Calculated properties

compound & symmetry & system & theory & remark & result & measured \\
\hline
Cu2WSe4 & I-42m & - & HSE06+D3 & - & theoretical band gap E$_{g}$ 1.85 eV & - \\
CaNiAs & P6$_{3}$/mmc & - & r²SCAN & - & formation enthalpy -0.91 eV per atom & - \\
PbI$_{2}$ & Cmmm & - & GGA-PBE & - & formation enthalpy -0.60 eV per atom & PbI2 (P-3m1): formation enthalpy = -175.5 kJ/mol (standard enthalpy quoted from a thermochemical table) \\
PdReF$_{6}$ & R$\bar{3}$ & - & r²SCAN & - & volumetric mass density 6.19 g/cm³; cohesion energy 4.12 eV per atom & - \\
K$_{2}$PtTe & Cmcm & - & HSE06 & - & theoretical lowest direct bandgap 2.05 eV; volumetric mass density 4.94 g/cm³; energy above the convex hull of competing phases 97 meV/atom & - \\
rocksalt EuO & - & - & GGA-PBE & - & volumetric mass density 8.60 g/cm³; cohesion energy 5.32 eV per atom; density of states at the Fermi level 0.62 per eV per atom & density = 8.2 g/cm³ \\
Cs$_{10}$Cu$_{9}$Br$_{6}$Cl$_{14}$ & P$\bar{1}$ & - & r²SCAN & - & formation enthalpy -1.40 eV per atom & - \\
BeSiN$_{2}$ & Pmc2$_{1}$ & - & HSE06 & - & formation enthalpy -1.31 eV per atom & - \\
LiTlMgTe$_{2}$ & I$\bar{4}$m2 & - & HSE06 & - & theoretical lowest direct bandgap 2.65 eV & - \\
CrRuO4 & P21/m & - & r2SCAN+U & - & volumetric mass density 5.45 g/cm³; energy above the convex hull of competing phases 91 meV/atom; density of states at the Fermi level 0.24 per eV per atom & - \\
CsAgSiAs$_{2}$ & Cmme & - & r²SCAN & - & formation enthalpy -0.37 eV per atom & - \\
alpha-SrAl$_{2}$O$_{4}$ & - & - & PBE0 & - & theoretical band gap E$_{g}$ 6.66 eV & optical gap = 6.5 eV (onset of fundamental absorption in VUV spectra) \\
SnBi$_{2}$ & R$\bar{3}$m & - & r²SCAN & - & formation enthalpy 0.04 eV per atom & - \\
CaMgMo$_{2}$N$_{4}$ & P$\bar{3}$m1 & - & r²SCAN & - & formation enthalpy -1.06 eV per atom & - \\
Lu2S3 & Pnma & - & HSE06 & - & theoretical lowest direct bandgap 1.51 eV; volumetric mass density 7.24 g/cm³; energy above the convex hull of competing phases 55 meV/atom & Lu2S3 (rhombohedral, R-3c): density = 6.26 g/cm³ (298 K) \\
Ta$_{6}$CN$_{2}$ & P312 & - & r²SCAN & - & cell volume per atom 13.4 A^3/atom & - \\
Ba2CrWO6 & I4/mmm & - & r2SCAN+U & the magnetic order is undecided & total magnetic moment per atom 0.00 Bohr magnetons per atom & - \\
SrMgTiO4 & I-4 & - & r2SCANh & - & formation enthalpy -3.14 eV per atom & - \\
Ca$_{2}$CdSb$_{2}$ & Cmc2$_{1}$ & - & r²SCAN & - & theoretical band gap E$_{g}$ 0.80 eV & - \\
Tl$_{3}$VO$_{4}$ & P2$_{1}$3 & - & HSE06 & - & theoretical lowest direct bandgap 3.81 eV & - \\
Ni$_{3}$Sn$_{2}$ & Pnma & - & GGA-PBE & - & volumetric mass density 8.94 g/cm³; energy above the convex hull of competing phases -25 meV/atom; cohesion energy 4.37 eV per atom; density of states at the Fermi level 0.65 per eV per atom & - \\
Li$_{3}$Co$_{2}$(PO$_{4}$)(P$_{2}$O$_{7}$) & P1 & element: Li & r2SCAN+U & - & energy above hull after full Li removal 117 meV/atom & - \\
Pd$_{2}$CdTl & P4/mmm & - & r²SCAN & - & total magnetic moment per atom 0.00 Bohr magnetons per atom & - \\
Co$_{9}$Pd & Amm2 & - & r²SCAN & - & formation enthalpy 0.05 eV per atom & - \\
CsPb$_{2}$InO$_{6}$ & Immm & - & r2SCAN+rVV10 & - & formation enthalpy -1.36 eV per atom & - \\
Na$_{6}$VH$_{8}$ & Fm$\bar{3}$m & - & r²SCAN & - & cell volume per atom 13.5 A^3/atom & - \\
TiCrAl & Imma & - & r²SCAN & - & total magnetic moment per atom 0.46 Bohr magnetons per atom & - \\
CuNb2S4 & Pnnm & - & r2SCAN+rVV10 & - & total magnetic moment per atom 0.00 Bohr magnetons per atom & - \\
RbFeSe$_{2}$ & I$\bar{4}$m2 & - & r²SCAN & - & volumetric mass density 4.54 g/cm³; energy above the convex hull of competing phases 101 meV/atom; cohesion energy 3.47 eV per atom & - \\
KCu$_{4}$Se$_{4}$ & Cmmm & - & r²SCAN & - & cell volume per atom 23.6 A^3/atom & - \\
SrPdF$_{6}$ & R$\bar{3}$m & - & HSE06 & - & theoretical band gap E$_{g}$ 4.23 eV & - \\
CaCo$_{2}$As$_{2}$ & I4/mmm & - & r²SCAN & - & total magnetic moment per atom 0.33 Bohr magnetons per atom & - \\